{"formula": "Y4Sb3Te", "sg": "Pmm2", "xc": "r2SCAN meta-GGA", "density [g/cm³]": 5.746, "mean distance to the nearest neighbour [Å]": 3.111, "lattice constant a [Å]": 4.370, "lattice constant b [Å]": 7.415, "lattice constant c [Å]": 7.567, "mean distance from the Te site to its 6 nearest neighbours [Å]": 3.167}
{"formula": "TaNb2WC4", "sg": "R3m", "case": "on the lattice of ZrNb2WC4", "xc": "DFT (PBEsol)", "bulk modulus [GPa]": 296}
{"formula": "MgNb3Ir2NiIn2", "sg": "Amm2", "case": "on the lattice of MgZr3Ir2NiIn2", "xc": "DFT (PBEsol)", "theoretical band gap [eV]": 0.00}
{"formula": "C6H5N3OTe", "sg": "P21", "case": "at p = 6 GPa", "xc": "PET-OMat-S+D3(BJ) (machine-learned potential)", "volume [Å³/atom]": 9.0}
{"formula": "strontium subnitride", "sg": "R-3m", "xc": "DFT-LDA", "density of states within about 0.2 eV of the Fermi level [states/eV per atom]": 0.329, "mean Fermi velocity [10⁵ m/s]": 4.583}
{"formula": "GdNiGe", "sg": "P63/mmc", "xc": "DFT (PBEsol)", "theoretical band gap [eV]": 0.00}
{"formula": "HfNi2Al5", "sg": "I4/mmm", "xc": "r2SCAN meta-GGA", "density [g/cm³]": 6.274, "mean distance to the nearest neighbour [Å]": 2.501, "lattice constant a [Å]": 3.979, "lattice constant c [Å]": 14.41, "mean distance from the Hf site to its 12 nearest neighbours [Å]": 2.878}
{"formula": "SnPtS2Te2", "sg": "P2/m", "case": "ε_biax = -1.2% in the (001) plane", "xc": "DFT-LDA", "volume [Å³/atom]": 23.3}
{"formula": "TiO2", "sg": "P63/mmc", "xc": "PBEsol+U", "volume [Å³/atom]": 24.8, "lab value": "TiO2 (P42/mnm): volume 10.41 Å³/atom (diffraction)"}
{"formula": "NaTaO2", "sg": "R3m", "xc": "SevenNet-l3i5 (machine-learned potential)", "energy of formation [eV/atom]": -2.17}
{"formula": "Mg2FeTaN4", "sg": "P2/m", "xc": "HSE06 hybrid DFT", "remark": "not the ground state", "largest spin moment on one atom [μB]": 1.071}
{"formula": "SrMgSn2Se4", "sg": "Imma", "case": "Imma atomic arrangement with 62% mixed pairs", "xc": "r2SCAN meta-GGA", "energy relative to the P2/m order [meV/atom]": -24.06}